First-principles data

When the cesium potassium tin oxide CsKSn2O3 (space group C2) is calculated with r²SCAN, the static dielectric constant ε0 is 9.3. When NaLa2TaS4O2 (space group P1) is calculated with r²SCAN, the static dielectric constant ε0 is 25.5. We ran PBEsol on CaCdC2N4 (space group R-3m) (1 + 1 superlattice) and found that its static dielectric constant ε0 is 9.8. When RbCaCO3F (space group P-6m2) (at the lattice parameters of RbSrCO3F) is calculated with r²SCAN, the static dielectric constant ε0 is 11.3. We ran PBEsol on the strontium thorium bromide SrThBr6 (space group R-3) and found that its static dielectric constant ε0 is 7.9. When ordered Sc0.25In0.5Al0.25N (space group Amm2) is calculated with PBEsol, the static dielectric constant ε0 is 11.8. When the beryllium cadmium zinc selenide BeCd2ZnSe4 (space group R3m) is calculated with PBEsol (remark: doubtful), the static dielectric constant ε0 is 10.7. We ran r²SCAN on the strontium yttrium scandium oxide Sr4YSc7O16 (space group Pm) and found that its static dielectric constant ε0 is 18.9. When the rubidium lithium cadmium oxide RbLiCdO2 (space group C2/m) (biaxially strained by +1% in the (001) plane) is calculated with r²SCAN, the static dielectric constant ε0 is 9.0. When ordered PtI1.25Br0.75 (space group P1) is calculated with r²SCAN, the static dielectric constant ε0 is 7.4. When the lithium cadmium iodide Li2CdI4 (space group P-42m) (biaxially strained by -1.2% in the (001) plane) is calculated with r2SCAN+D3(BJ)-ATM, the static dielectric constant ε0 is 5.6. When CaSbO2Cl (space group P2_1/m) is calculated with PBEsol, the static dielectric constant ε0 is 13.1. When MgSiN2 (magnesium silicon nitride) (space group I-42d) (at the lattice parameters of CdSiN2) is calculated with PBEsol, the static dielectric constant ε0 is 10.8. Experiment gives unstrained MgSiN2 (Pna21) a static permittivity of 9.5 (powder). When NaHgBiF6 (space group P3) is calculated with PBEsol, the static dielectric constant ε0 is 21.6. When the scandium nickel arsenide ScNiAs (space group F-43m) is calculated with PBEsol, the static dielectric constant ε0 is 20.8. We ran r²SCAN on MoO3 (space group P63) (+1.2% biaxial strain in the (10-10) plane) and found that its static dielectric constant ε0 is 14.6. Experiment gives unstrained MoO3 (Pnma) a static permittivity of 17 (at 1 kHz).